{"compound": "monoclinic Sn4Ni2Ca3", "space_group": "C2/m", "method": "r²SCAN", "cell volume per atom [Å³ per atom]": 23.8}
{"compound": "cubic LuPo (lutetium polonide)", "space_group": "Fm-3m", "method": "GGA-PBEsol", "cell volume per atom [Å³ per atom]": 29.0, "measured": "volume 29.20 Å³/atom (diffraction)"}